Within r2SCAN, InGaZnO4 (R3m) is found to have a lattice constant a of 3.319 Å, a lattice constant c of 25.81 Å, a density of 6.351 g/cm³, a mean distance to the nearest neighbour of 1.986 Å, a shortest distance from In to its first shell of neighbours of 2.191 Å and a longest distance from In to its first shell of neighbours of 2.197 Å. As measured, InGaZnO4 (amorphous) has a density of 5.9 g/cm³ (film, X-ray reflectivity). Within r2SCAN, Co3 Fe1 Ti12 (C2/m, #12) (-1% equibiaxial strain in (001)) is found to have a lattice constant a of 10.07 Å, a lattice constant b of 8.746 Å, a lattice constant c of 5.400 Å, a density of 5.714 g/cm³, a mean distance to the nearest neighbour of 2.519 Å and a shortest distance from Fe to its first shell of neighbours of 2.480 Å. Within r2SCAN+rVV10, Hf1 S5 Se1 Sn2 (Cm, #8) is found to have a lattice constant a of 13.70 Å, a lattice constant b of 3.671 Å, a lattice constant c of 8.712 Å, a density of 5.144 g/cm³, a mean distance to the nearest neighbour of 2.564 Å and a β of the conventional cell of 105.1 °. Pt1 S6 Te2 (C2/m, #12) (+0.75% [010] uniaxial strain) was studied in HSE06+D3, where its lattice constant a equals 11.94 Å, its lattice constant b equals 3.609 Å, its lattice constant c equals 11.14 Å, its density equals 4.845 g/cm³, its mean distance to the nearest neighbour equals 2.429 Å and its shortest distance from Pt to its first shell of neighbours equals 2.351 Å. Ba1 O8 P2 Si1 (C2/m, #12) (-1.6% equibiaxial strain in (001)) was studied in HSE06, where its lattice constant a equals 7.839 Å, its lattice constant b equals 4.875 Å, its lattice constant c equals 7.730 Å, its density equals 4.008 g/cm³, its mean distance to the nearest neighbour equals 1.637 Å and its shortest distance from Ba to its first shell of neighbours equals 2.745 Å. Within PBEsol, Ag1 Cs1 Np1 S3 (Cmcm, #63) (+3.6% equibiaxial strain in (001)) is found to have a lattice constant a of 4.197 Å, a lattice constant b of 15.64 Å, a lattice constant c of 10.17 Å, a density of 5.710 g/cm³, a mean distance to the nearest neighbour of 2.684 Å and a shortest distance from Ag to its first shell of neighbours of 2.442 Å. When Ag1 Cs1 Np1 S3 (Cmcm) is measured, a = 4.077, b = 15.144, c = 10.441 Å (100 K, diffraction, on the paper's own axes). Within PBEsol, Co5 Pd2 (Immm, #71) (spin-unpolarized) is found to have a lattice constant a of 2.536 Å, a lattice constant b of 3.382 Å, a lattice constant c of 18.47 Å, a density of 10.64 g/cm³ and a mean distance to the nearest neighbour of 2.405 Å. β-CeZnPO was studied in PBEsol, where its lattice constant a equals 3.931 Å, its lattice constant c equals 30.45 Å, its density equals 6.174 g/cm³ and its mean distance to the nearest neighbour equals 2.353 Å. Experiment gives it a = 4.012, c = 31.21 Å. Within PBEsol, Al1 Mn1 Ru1 Ti1 (F$\bar{4}$3m, #216) (parallel spin alignment) is found to have a lattice constant a of 5.971 Å, a density of 7.205 g/cm³ and a mean distance to the nearest neighbour of 2.585 Å. Co10 Cu1 Pd1 (P$\bar{6}$m2, #187) was studied in PBEsol, where its lattice constant a equals 2.500 Å, its lattice constant c equals 24.15 Å, its density equals 9.649 g/cm³ and its mean distance to the nearest neighbour equals 2.429 Å. TaCo4Al5 (P4/mmm) (+1% biaxial strain in the (001) plane) was studied in r2SCAN, where its lattice constant a equals 2.856 Å, its lattice constant c equals 15.24 Å, its density equals 7.370 g/cm³, its mean distance to the nearest neighbour equals 2.495 Å, its shortest distance from Al to its first shell of neighbours equals 2.452 Å and its longest distance from Al to its first shell of neighbours equals 2.463 Å. Ge5SSe2Te2 (R-3m) (at 2 GPa) was studied in r2SCAN, where its lattice constant a equals 4.007 Å, its lattice constant c equals 48.79 Å, its density equals 5.937 g/cm³, its mean distance to the nearest neighbour equals 2.809 Å, its shortest distance from Ge to its first shell of neighbours equals 2.724 Å and its longest distance from Ge to its first shell of neighbours equals 2.917 Å. Within PBEsol, FeCo5Ga2 (I4/mmm) is found to have a lattice constant a of 3.986 Å, a lattice constant c of 11.37 Å, a density of 9.008 g/cm³, a mean distance to the nearest neighbour of 2.434 Å, a shortest distance from Co to its first shell of neighbours of 2.420 Å and a longest distance from Co to its first shell of neighbours of 2.939 Å. As1 Bi2 P3 Sn8 (Pm, #6) was studied in r2SCAN, where its lattice constant a equals 7.140 Å, its lattice constant b equals 4.120 Å, its lattice constant c equals 12.71 Å, its density equals 6.943 g/cm³, its mean distance to the nearest neighbour equals 2.838 Å and its β of the conventional cell equals 100.9 °. K2 Mn1 S2 (Ibam, #72) (-1.5% [100] uniaxial strain) was studied in r2SCAN, where its lattice constant a equals 6.761 Å, its lattice constant b equals 12.75 Å, its lattice constant c equals 6.296 Å, its density equals 2.413 g/cm³, its mean distance to the nearest neighbour equals 2.734 Å and its shortest distance from S to its first shell of neighbours equals 2.438 Å. In experiments on K2 Mn1 S2 (Ibam), a = 6.932, b = 12.636, c = 6.179 Å (diffraction, on the paper's own axes). Within r2SCAN, beta-BaCu$_{2}$S$_{2}$ (-1.5% [110] uniaxial strain) is found to have a lattice constant a of 3.874 Å, a lattice constant c of 12.68 Å, a density of 5.737 g/cm³, a mean distance to the nearest neighbour of 2.558 Å, a shortest distance from Ba to its first shell of neighbours of 3.237 Å and a longest distance from Ba to its first shell of neighbours of 3.289 Å. Experiment gives unstrained BaCu2S2 (I4/mmm) a = 3.91 Å. Within r2SCAN, Co2 Ni1 Si5 Ti1 (P3m1, #156) (+0.8% [11$\bar{2}$0] uniaxial strain) is found to have a lattice constant a of 3.817 Å, a lattice constant c of 9.382 Å, a density of 5.093 g/cm³, a mean distance to the nearest neighbour of 2.309 Å, a shortest distance from Ni to its first shell of neighbours of 2.322 Å and a longest distance from Ni to its first shell of neighbours of 2.491 Å. Ba1 Ca4 Se2 Te3 (Cm, #8) (+1.2% equibiaxial strain in (010)) was studied in HSE06, where its lattice constant a equals 15.10 Å, its lattice constant b equals 4.435 Å, its lattice constant c equals 11.15 Å, its density equals 4.280 g/cm³, its mean distance to the nearest neighbour equals 3.098 Å and its shortest distance from Se to its first shell of neighbours equals 2.994 Å. Br4 Ge1 Pb1 (C2, #5) was studied in r2SCAN+rVV10, where its lattice constant a equals 12.66 Å, its lattice constant b equals 4.351 Å, its lattice constant c equals 7.269 Å, its density equals 5.062 g/cm³, its mean distance to the nearest neighbour equals 2.734 Å and its β of the conventional cell equals 100.8 °. Co3 Fe2 (R$\bar{3}$m, #166) was studied in r2SCAN, where its lattice constant a equals 3.994 Å, its lattice constant c equals 12.26 Å, its density equals 8.485 g/cm³ and its mean distance to the nearest neighbour equals 2.433 Å. magnesium metasilicate (Pbca, #61) was studied in PBEsol, where its lattice constant a equals 5.186 Å, its lattice constant b equals 18.27 Å, its lattice constant c equals 8.829 Å, its density equals 3.189 g/cm³, its mean distance to the nearest neighbour equals 1.699 Å and its shortest distance from Si to its first shell of neighbours equals 1.597 Å. In the lab, it shows a = 5.181, b = 18.251, c = 8.814 Å (diffraction, on the paper's own axes) and a density of 3.194 g/cm³ (enstatite, 298 K, X-ray diffraction). Ga2 Gd5 P1 (Amm2, #38) was studied in PBE+U, where its lattice constant a equals 6.432 Å, its lattice constant b equals 15.05 Å and its lattice constant c equals 8.622 Å. Within r2SCAN, Co2 Hf1 Si2 (I4/mmm, #139) (+2% [110] uniaxial strain) is found to have a lattice constant a of 3.731 Å, a lattice constant c of 9.493 Å, a density of 8.863 g/cm³, a mean distance to the nearest neighbour of 2.351 Å, a shortest distance from Co to its first shell of neighbours of 2.225 Å and a longest distance from Co to its first shell of neighbours of 2.225 Å. VMo3S7Se (Cm) (-1% uniaxial strain along [001]) was studied in r2SCAN+D3(BJ), where its lattice constant a equals 25.09 Å, its lattice constant b equals 3.194 Å, its lattice constant c equals 5.470 Å, its density equals 4.983 g/cm³, its mean distance to the nearest neighbour equals 2.381 Å and its shortest distance from Se to its first shell of neighbours equals 2.512 Å.